Computed values

compound; space group; system; theory; remark; ionization potential [eV]; lab value
Ge2Si3; C2/m; (001) surface, 10.7 Å film, hydrogen-capped; HSE06@PBE; -; 5.20; -
4H-stannic sulfide; -; 2D form, N = 5 layers; HSE06@PBE; doubtful; 7.14; SnS2 (P-3m1): ionisation energy 6.44 eV (single crystal, 300 K, slight surface contamination, possible band bending, XPS)
Pb5S2Se2Te; I4mm; (100) surface, 8.6 Å film; PBEsol; -; 4.52; -
MgCdZn₂S₄; P3m1, no. 156; (11-20) face, 7.8 Å slab; PBEsol; -; 6.15; -
CdHgS₂; Pca2₁, no. 29; (100) face, 7.2 Å slab; r2SCAN+D3(BJ); -; 6.05; -
MnBi₂Te₄; R-3m, no. 166; 2D form, N = 2 layers; LDA; -; 4.76; -
Pb2SSe; R-3m; (11-20) surface, 4.2 Å film; HSE06; -; 5.23; -
Pt₂S₂TeSe; -; 2D form; PBEsol; doubtful; 6.21; -
WMoTe4; Cm; sheet, 1 layer; HSEsol; -; 5.20; -
Pb₅S₃Se₂; R-3m, no. 166; (11-20) face, 6.3 Å slab; r2SCAN; -; 4.31; -
Mg₃ZnO₄; P3m1, no. 156; (11-20) face, 8.2 Å slab; PBE; -; 5.43; -
K₄IrO₄; I4/m, no. 87; (100) face, 15.6 Å slab; PBEsol; -; 1.51; -
Al2PAs; R3m; (11-20) surface, 5.9 Å film; LDA; -; 5.48; -
double perovskite barium yttrium niobate; -; (110) face, 6.0 Å slab; r2SCAN; -; 5.19; -
zinc-blende GaP; F-43m; (110) surface, 17.5 Å film; revPBE; -; 5.28; ionisation energy 6.01 eV ((110) face)
wurtzite indium mononitride; -; (11-20) face, 10.7 Å slab; PBEsol+D3; -; 5.31; -